Simulation summary

[TASK] ordered Ga0.25In0.75N (Imm2): calculated E_gap = 0.8 eV
[optPBE-vdW] Ba3Al2GeSi (C2/c): calculated E_gap = 0.0 eV
[HSE06@PBE] zinc metasilicate (R32), (0001)-plane biaxial strain: -1%: calculated E_gap = 5.4 eV
[LDA] NbSn2S2Se4 (P3m1), (0001)-plane biaxial strain: -1.2%: calculated E_gap = 0.0 eV
[HSE06] CrPt (Pmma), at the lattice parameters of VPt: calculated E_gap = 0.0 eV
[HSE06] PbZrO3 (Amm2), +3% shear strain between [100] and [010]: calculated E_gap = 3.7 eV
[HSE06] Ag13In3 (Amm2), under uniaxial strain of +1% in the [100] direction: calculated E_gap = 0.0 eV
[PBEsol] Sc4AuNi2Zn (R-3m): calculated E_gap = 0.0 eV
[r2SCAN+D3(BJ)] C3H6N8 (P-1), +2% equibiaxial strain in (001), other strain components zero: calculated E_gap = 4.4 eV
[rev-vdW-DF2] In5Ga3Te4Se4 (P3m1), (0001)-plane biaxial strain: -1% (remark: doubtful: the gap is so narrow that the bands may be crossed or inverted): calculated E_gap = 0.0 eV
[SG4] HgGe3C2 (P3m1), at the lattice parameters of PbGe3C2: calculated E_gap = 0.0 eV
[HSE06] lonsdaleite elemental silicon, -3.6% equibiaxial strain in (11-20), other strain components zero: calculated E_gap = 0.3 eV [measured: unstrained Si (4-layer polytype, P63/mmc): band gap 1.2 eV (optical transmission)]